Calculated properties

| Formula | Symmetry | Case | Theory | Remark | Result | experiment |
|---|---|---|---|---|---|---|
| tetragonal Na5PF2 | P4/mmm | under 9 GPa | r2SCAN+D3(BJ) | doubtful | mean density of states in a window of roughly ±0.2 eV centred on EF 0.073 states/eV per atom | - |
| orthorhombic Sn2TiTaO6 | Pmm2 | -1% biaxial strain parallel to (001) | optB88-vdW | - | cell volume per atom 13.2 Å^3/atom | - |
| tetragonal ScMn4Al8 | I4/mmm | [100] axis strained uniaxially by +1.5% | MACE-MPA-0 (machine-learned potential) | - | total energy per atom referenced to zero strain 2.284 meV atom⁻¹; σ (uniaxial, tension positive) 3.285 GPa | - |
| monoclinic InGaAl2O6 | Cm | - | RPBE | - | electron band mass 0.30 m_0 | - |
| Ta2Nb4S15 | Cm | - | HSE06@PBE | - | theoretical band gap Eg 1.14 eV | - |
| Rb3NaMg4F12 | Im-3m | +2.25% biaxial strain in the (111) plane, other dimensions held | GGA-PBE | - | theoretical lowest direct bandgap 6.366 eV | - |
| Cu3Au-type NbIr3 | - | under 7.5 GPa | r²SCAN | - | elastic modulus C44 279.4 GPa; Poisson's ratio (Hill) 0.245; isotropic aggregate VP 5.994 km/s; polycrystalline transverse sound velocity 3.483 km/s; Debye temperature (elastic) 470.1 K | - |
| monoclinic ZrTi3O8 | Cm | +0.8% biaxial strain parallel to (100) | LDA | - | total energy per atom referenced to zero strain 1.351 meV atom⁻¹; avg. in-plane stress (+ = tension) 2.170 GPa | - |
| hexagonal LuH2Cl | P6/mmm | - | GGA-PBE | without LO-TO splitting | highest-frequency Γ mode without LO–TO splitting 1381 cm⁻¹ | - |
| BaAlSiH | P3m1 | +0.5% biaxial strain in the (0001) plane | rSCAN | doubtful | hole effective mass mh* harmonically averaged over directions 0.820 m_0 | - |
| rhombohedral Sc4AlN5 | R-3m | - | MACE-MPA-0 (machine-learned potential) | - | cell volume per atom 10.9 Å^3/atom | - |
| trigonal Hf2WMo3N6 | P3m1 | [0001] axis strained uniaxially by -1.6% | r²SCAN | - | mean density of states in a window of roughly ±0.4 eV centred on EF 0.390 states/eV per atom; total energy per atom referenced to zero strain 5.086 meV atom⁻¹; σ (uniaxial, tension positive) -9.473 GPa | - |
| merenskyite (PdTe2) | - | under 6 GPa | rVV10 | - | mean density of states in a window of roughly ±0.2 eV centred on EF 0.508 states/eV per atom; ⟨vF⟩ 6.864 10⁵ m/s | - |
| monoclinic InB3N2P2 | P2_1/m | same cell size and shape as GaB3N2P2 | PBE+D3(BJ) | - | theoretical band gap Eg 0.00 eV | - |
| orthorhombic SiO2 | Pna2_1 | [001] axis strained uniaxially by +1.5% | Tersoff (force field) | - | cell volume per atom 15.9 Å^3/atom | unstrained SiO2 (P3221): volume 12.56 Å³/atom (diffraction) |
| Co3Fe2 | C2/m | - | GGA-PBEsol | - | cell volume per atom 10.7 Å^3/atom | - |
| beta-NaS | - | +3% biaxial strain parallel to (11-20) | HSE06@PBE | - | theoretical lowest direct bandgap 2.174 eV | - |
| K2ClBr | R-3m | +0.5% biaxial strain in the (0001) plane | AM05 | - | cell volume per atom 34.6 Å^3/atom | - |
| SnGe6Pb | Pm | +2% biaxial strain in the (100) plane, other dimensions held | r²SCAN | - | theoretical band gap Eg 0.00 eV | - |
| lacunar spinel V4GaSe8 | F-43m | - | SCAN | - | mean density of states in a window of roughly ±0.4 eV centred on EF 0.444 states/eV per atom; spin polarization P close to the Fermi level 26.99 %; largest atomic spin magnetic moment 1.421 Bohr magnetons | - |
| TaW6 | C2/m | -1.2% biaxial strain in the (001) plane | GFN1-xTB (tight binding) | - | cell volume per atom 16.4 Å^3/atom | - |
| orthorhombic In2GaNAs2 | Imm2 | +0.8% biaxial strain parallel to (010) | LDA | - | mean density of states in a window of roughly ±0.2 eV centred on EF 0.105 states/eV per atom; total energy per atom referenced to zero strain 1.165 meV atom⁻¹; avg. in-plane stress (+ = tension) 1.104 GPa | - |
| ReMoO6 | P21/m | - | LDA+U | - | mean density of states in a window of roughly ±0.4 eV centred on EF 0.230 states/eV per atom | - |
| orthorhombic LuZrNO2 | Pmma | - | r²SCAN | - | electron band mass 0.40 m_0 | - |
| rhombohedral AsFe2SbO6 | R3m | - | LDA+U | not the ground state | largest atomic spin magnetic moment 4.133 Bohr magnetons | - |
| orthorhombic Sn2SSe | Amm2 | same cell size and shape as Pb2SSe | rev-vdW-DF2 | - | electron band mass 0.14 m_0 | - |
| orthorhombic K2SrCdSb2 | Pmc2_1 | - | HSE06+D3(BJ) | - | theoretical lowest direct bandgap 0.992 eV | - |
| rock-salt ZnO | Fm-3m | +1.5% biaxial strain parallel to (001) | HSE06@PBE | - | theoretical lowest direct bandgap 3.252 eV | unstrained ZnO (P63mc): band gap 3.37 eV (300 K) |
| orthorhombic CoWP | Pnma | uniaxial strain ∥ [010]: +3%, transverse dimensions constant | GGA-PBEsol | - | mean density of states in a window of roughly ±0.4 eV centred on EF 0.617 states/eV per atom; σ (uniaxial, tension positive) 11.41 GPa | - |
| monoclinic TiTa2W2Cr | C2/m | - | r2SCAN+rVV10 | doubtful: it includes the strain energy of another functional's geometry | formation energy -0.02 eV per atom | - |
| orthorhombic NiGe | Pnma | +1% uniaxial strain along [010] | PET-OMAD-S (machine-learned potential) | - | total energy per atom referenced to zero strain 0.205 meV atom⁻¹; σ (uniaxial, tension positive) 0.496 GPa | - |
| rhombohedral Sc2InAl2N5 | R-3m | +4.5% biaxial strain parallel to (0001) | PET-MAD-S 1.6 (machine-learned potential) | - | total energy per atom referenced to zero strain 63.68 meV atom⁻¹; avg. in-plane stress (+ = tension) 20.33 GPa | - |